Calculated properties

rev-vdW-DF2 run on B2 AuZn, external pressure of 20 GPa finished: cell volume per atom = 14 A^3/atom; vs expt.: AuZn (Pm-3m) at ambient pressure: volume 15.48 Å³/atom (diffraction)
PBE+D3(BJ) run on CaCd2As2 (P-3m1, trigonal) finished: cell volume per atom = 24 A^3/atom; vs expt.: volume 23.99 Å³/atom (diffraction)
PBEsol+D3(BJ) run on lithium arsenide (P63/mmc, hexagonal), uniaxial [0001] strain of +1% finished: cell volume per atom = 15 A^3/atom; vs expt.: unstrained Li3As (P63/mmc): volume 16.27 Å³/atom (diffraction)
r2SCAN+rVV10 run on NaCl-type tin selenide finished: cell volume per atom = 27 A^3/atom; vs expt.: volume 27.27 Å³/atom (diffraction)
r2SCAN run on L12 Ni3Ge finished: cell volume per atom = 11 A^3/atom
r2SCAN run on sodium azide (R-3m, rhombohedral), external pressure of 6 GPa finished: cell volume per atom = 12 A^3/atom
PBEsol run on Li2CuGe (F-43m, cubic) finished: cell volume per atom = 13 A^3/atom
PBEsol run on BaHgO2 (R-3m, rhombohedral) finished: cell volume per atom = 23 A^3/atom; vs expt.: BaHgO2 (P6322): volume 20.59 Å³/atom (diffraction)
PET-MAD-S 1.6 (machine-learned potential) run on delafossite ScCuO2 (R-3m), +3% biaxial strain in the (10-10) plane finished: cell volume per atom = 13 A^3/atom; vs expt.: unstrained ScCuO2 (R-3m): volume 12.75 Å³/atom (diffraction)
LDA run on HfIr3 (Pm-3m, cubic) finished: cell volume per atom = 15 A^3/atom; vs expt.: volume 15.13 Å³/atom (diffraction)
PBEsol run on WMoCSi (P3m1) finished: cell volume per atom = 12 A^3/atom
PET-MAD-S 1.6 (machine-learned potential) run on L12 ScPt3, uniaxial [001] strain of +3% finished: cell volume per atom = 16 A^3/atom; vs expt.: unstrained ScPt3 (Pm-3m): volume 15.50 Å³/atom (diffraction)
r2SCAN run on NaCl-type cesium fluoride finished: cell volume per atom = 27 A^3/atom; vs expt.: volume 27.11 Å³/atom (diffraction)
PET-MAD-S 1.6 (machine-learned potential) run on cadmium selenide (P63/mmc, hexagonal) finished: cell volume per atom = 23 A^3/atom; vs expt.: CdSe (P63mc): volume 28.05 Å³/atom (diffraction)
PET-OMAD-S (machine-learned potential) run on cadmium thiogallate (CdGa2S4) finished: cell volume per atom = 22 A^3/atom; vs expt.: volume 22.37 Å³/atom (diffraction)
rev-vdW-DF2 run on rock-salt calcium telluride (Fm-3m, cubic) finished: cell volume per atom = 32 A^3/atom; vs expt.: volume 31.93 Å³/atom (diffraction)
PBEsol run on zinc-blende aluminum nitride finished: cell volume per atom = 10 A^3/atom; vs expt.: AlN (P63mc): volume 10.43 Å³/atom (diffraction)
PBE run on Ga3PSb2 (Imm2, orthorhombic) finished: cell volume per atom = 27 A^3/atom
rigid-ion Morse (force field) run on rutile GeO2 (P42/mnm), +1.5% biaxial strain in the (001) plane finished: cell volume per atom = 10 A^3/atom; vs expt.: unstrained GeO2 (P42/mnm): volume 9.21 Å³/atom (diffraction)
PBEsol run on boron thiophosphate (I-4, tetragonal) finished: cell volume per atom = 19 A^3/atom; vs expt.: BPS4 (I222): volume 22.15 Å³/atom (diffraction)
r2SCAN run on Ag3Ir (P-6m2) finished: cell volume per atom = 16 A^3/atom
PBEsol run on Ti3VCN3 (P4mm, tetragonal) finished: cell volume per atom = 9 A^3/atom
revPBE run on AlBNAs (R3m, rhombohedral), (0001) biaxial strain, ε = -2% finished: cell volume per atom = 12 A^3/atom
PET-OMat-S (machine-learned potential) run on PbZnS2 (P-4m2, tetragonal) finished: cell volume per atom = 27 A^3/atom
optB86b-vdW run on Ti2HfCN2 (I4/mmm, tetragonal) finished: cell volume per atom = 11 A^3/atom
PBE run on B1 zirconium nitride finished: cell volume per atom = 12 A^3/atom; vs expt.: volume 11.99 Å³/atom (diffraction)
vdW-DF run on Ti2CuAg (P4/mmm, tetragonal) finished: cell volume per atom = 16 A^3/atom
PET-OMAD-S (machine-learned potential) run on WMoSi4 (P4/mmm, tetragonal) finished: cell volume per atom = 13 A^3/atom
r2SCAN run on ScAuGe (P63mc, hexagonal), (0001) biaxial strain, ε = +1% finished: cell volume per atom = 19 A^3/atom; vs expt.: unstrained ScAuGe (P63mc): volume 18.34 Å³/atom (diffraction)
PBEsol run on NiAsS (P213) finished: cell volume per atom = 15 A^3/atom; vs expt.: volume 15.34 Å³/atom (diffraction)
PBE run on rock-salt hafnium nitride finished: cell volume per atom = 12 A^3/atom; vs expt.: volume 11.53 Å³/atom (diffraction)
PET-MAD-S 1.6 (machine-learned potential) run on α-Ta2C (P-3m1) finished: cell volume per atom = 14 A^3/atom; vs expt.: volume 13.77 Å³/atom (293 K, diffraction)